{"compound": "M'-YTaO4", "space_group": "P2/c", "system": "(010) surface, 16.6 Å film", "method": "HSE06@PBE", "calculated bandgap [eV]": 5.99, "experiment": "YTaO4 (P2/c): optical gap 5.1 eV (at an unstated temperature, from absorption and luminescence, on a powder)"}
{"compound": "alpha-As2Se3", "system": "2D sheet, 2-layer", "method": "PBE+D3", "ionization energy [eV]": 5.09}
{"compound": "CuAu-ordered InAgSe2", "system": "neutral F in an interstitial position, 32-site supercell", "method": "GGA-PBEsol", "maximum host-atom displacement [angstrom]": 0.266}
{"compound": "TiSnBa2O6", "space_group": "P4mm", "method": "GGA-PBE", "calculated bandgap [eV]": 2.15}
{"compound": "In2Ga3ScN6", "space_group": "Pm", "method": "GGA-PBEsol", "atomic volume [Å³ per atom]": 10.8}
{"compound": "Mo2C", "space_group": "P-3m1", "system": "(11-20) surface, 6.1 Å film", "method": "GGA-PBE", "vacuum work function [eV]": 4.07, "experiment": "Mo2C (phase not stated): work function 4.74 eV"}
{"compound": "ordered Ge0.125Si0.875", "space_group": "R3", "system": "neutral Ge self-interstitial, 32-site supercell", "method": "GGA-PBE", "N(E) within ~0.4 eV of E_F [states/eV per atom]": 0.228}
{"compound": "Al6AsNSb4", "space_group": "P3m1", "method": "PET-OMAD-S (machine-learned potential)", "remark": "doubtful: the cell and its end members may not have kept one structure", "E_mix (ref. Al3AsSb2 and Al3NSb2, both P3m1) [meV/atom]": 26.38}
{"compound": "Nb2TaC3(001) surface", "space_group": "Immm", "system": "14.3 Å thick film", "method": "vdW-DF-cx", "N(E) within ~0.2 eV of E_F [states/eV per atom]": 0.415}
{"compound": "TaWMo2S8", "space_group": "P3m1", "system": "neutral Ta-on-Mo antisite (site 1 of 2), 36-atom cell, from the pure elements", "method": "r²SCAN+D3(BJ)", "E_form [eV]": -0.61}
{"compound": "Al2CdS4", "space_group": "I41/amd", "system": "Bi-for-Cd substitution, substitution level 1/4", "method": "DFT-LDA", "remark": "doubtful", "ΔE_sub [eV]": 2.87}
{"compound": "Sb4Se3Te3", "space_group": "C2/m", "system": "(010) surface, 4.1 Å film", "method": "GGA-PBEsol", "E_surf [J/m2]": 0.23}
{"compound": "K3ClI2", "space_group": "P-3m1", "system": "S-for-I substitution, substitution level 1/8", "method": "GGA-PBEsol", "ΔE_sub [eV]": 2.78}
{"compound": "MgMnSeTe", "space_group": "Pm", "system": "Bi substituting for Mn, 1 in 8", "method": "RPBE", "remark": "doubtful: the moment doesn't fit the electron count, so bands are partly filled on this k-mesh", "net spin magnetic moment per cell [μB]": 5.298, "largest local magnetic moment (spin contribution) [μB]": 4.516}
{"compound": "ordered Si0.5Ge0.5", "space_group": "Imm2", "method": "GGA-PBEsol", "unit-cell edge length a [angstrom]": 3.929, "b-axis length [angstrom]": 6.788, "c-axis length [angstrom]": 6.803}
{"compound": "ordered Hf0.5Zr0.5PCl", "space_group": "Pm", "system": "2D sheet, thickness 1 layer", "method": "DFT-LDA", "remark": "doubtful", "conduction-band effective mass [m0]": 1.37}
{"compound": "GeSi2", "space_group": "Cm", "system": "As substituting for Ge (site 4 of 4), 1 in 12", "method": "GGA-PBE", "ΔE_sub [eV]": 0.48}
{"compound": "antifluorite Mg2Ge", "space_group": "Fm-3m", "system": "(311) surface, 9.6 Å film", "method": "r2SCAN meta-GGA", "vacuum work function [eV]": 4.02}
{"compound": "Ru3Mo", "space_group": "Fm-3m", "method": "GGA-PBE", "remark": "doubtful: the cell and its end members may not have kept one structure", "enthalpy of mixing ΔH_mix with respect to pure Im-3m molybdenum and Im-3m ruthenium [meV/atom]": -42.13}
{"compound": "PtBaGe(001) surface", "space_group": "P213", "system": "13.7 Å thick film", "method": "GGA-PBE", "E_surf [J/m2]": 0.84}
{"compound": "TlBPAs", "space_group": "R3m", "system": "Ge-for-As substitution, 7.69% Ge-doped", "method": "GGA-PBEsol", "N(E) within ~0.4 eV of E_F [states/eV per atom]": 0.177}
{"compound": "rock-salt InN(001) surface", "space_group": "Fm-3m", "system": "14.0 Å thick film", "method": "GGA-PBE", "remark": "doubtful: it includes the strain energy of another functional's geometry", "E_surf [J/m2]": 0.67}
{"compound": "NbMn", "space_group": "Cmmm", "method": "GGA-PBE", "N(E) within ~0.2 eV of E_F [states/eV per atom]": 1.140, "average band velocity magnitude at E_F [10⁵ m/s]": 3.831, "DOS spin polarization near E_F [%]": 38.48, "largest local magnetic moment (spin contribution) [μB]": 0.876}
{"compound": "Mo3Se5S", "system": "sheet", "method": "GGA-PBE", "remark": "doubtful", "ionization energy [eV]": 5.51}
{"compound": "GaMnNi2(100) surface", "space_group": "I4/mmm", "system": "3.7 Å thick film", "method": "DFT-LDA", "remark": "doubtful: it includes the strain energy of another functional's geometry", "E_surf [J/m2]": 2.27}
{"compound": "CdI2-type FeI2", "system": "2D sheet, 2-layer", "method": "LDA (VWN)", "remark": "not the ground state", "net magnetic moment μ [μB/atom]": 1.33}
{"compound": "YScAl2N4", "space_group": "R-3m", "system": "(11-20) surface, 7.8 Å film", "method": "GGA-PBE", "calculated bandgap [eV]": 0.78}
{"compound": "WAlGaO6(100) surface", "space_group": "P-421m", "system": "4.6 Å thick film", "method": "GGA-PBEsol", "ionization energy [eV]": 7.58}
{"compound": "BiAgPI(11-20) surface", "space_group": "R3m", "system": "6.1 Å thick film", "method": "GGA-PBEsol", "E_surf [J/m2]": 0.32}
{"compound": "Al2TiRu3", "space_group": "P-3m1", "method": "DFT-LDA", "N(E) within ~0.4 eV of E_F [states/eV per atom]": 0.600}
{"compound": "Hf3S4Se2", "space_group": "Cm", "system": "2D sheet, 2-layer", "method": "PBE+D3(BJ)", "ionization energy [eV]": 5.84}
{"compound": "Cs2InBiBrCl5", "space_group": "I4mm", "method": "PET-OMat-S (machine-learned potential)", "ΔE_f [eV per atom]": -1.55}